Simulation summary

DFT-r2SCAN gives the lead monosulfide(10-10) surface (P6_3mc, no. 186) (10.7 Å film) (remark: doubtful: it includes the strain energy of another functional's geometry) a surface energy of 0.35 J/m2.

DFT-r2SCAN predicts that D022 TiAl3 (I4/mmm) has a density of states within about 0.4 eV of the Fermi level of 0.411 states/eV per atom.

PET-OMat-S (machine-learned potential) gives an Al_Ta^0 center in TiTaAl2 (Pmmm, no. 47) (32-atom cell, from the pure elements) a formation energy of -0.09 eV.

DFT-PBE gives wurtzite indium monoarsenide (P6_3mc, no. 186) a volume of 29.6 Å³/atom. Experiment gives InAs (F-43m) a volume of 27.79 Å³/atom (diffraction).

DFT-PBEsol gives the C40 niobium disilicide(0001) surface (17.5 Å film) a density of states within about 0.2 eV of the Fermi level of 0.602 states/eV per atom.

DFT-PBE predicts that normal spinel magnesium orthostannate has a formation energy of -2.26 eV/atom.

vdW-DF2 predicts that a nanosheet of LaGaTe3 (P3m1, no. 156) (1 layer) has a cleavage energy of 0.30 J/m2.

DFT-PBE predicts that a Sn_Al center (next to 11 Al, 2 Cu and 2 Ir) in IrPtCu2Al8 (C222, no. 21) (1 in 24) has a lattice constant a of 5.020 Å, a lattice constant b of 8.694 Å, a lattice constant c of 8.662 Å, a mean distance from the doped site to its 15 nearest neighbours of 3.051 Å and a change in volume per atom of 1.370 %.

DFT-PBE gives the (010) face of alumotantite (aluminum orthotantalate) (5.6 Å film) an ionization energy of 7.49 eV.

PET-MAD-S 1.6+D3(BJ) (machine-learned potential) gives the α-gallium sesquioxide(0001) surface (13.5 Å film) a surface energy of 1.45 J/m2.

r²SCAN+rVV10 predicts that the zincblende SiGe(110) surface (5.9 Å film, hydrogen-capped) has an ionization energy of 4.85 eV.

DFT-PBE gives a Si_i^0 center in GeSi3 (P2/m, no. 10) (32-atom cell) a largest shift of a host atom of 1.431 Å.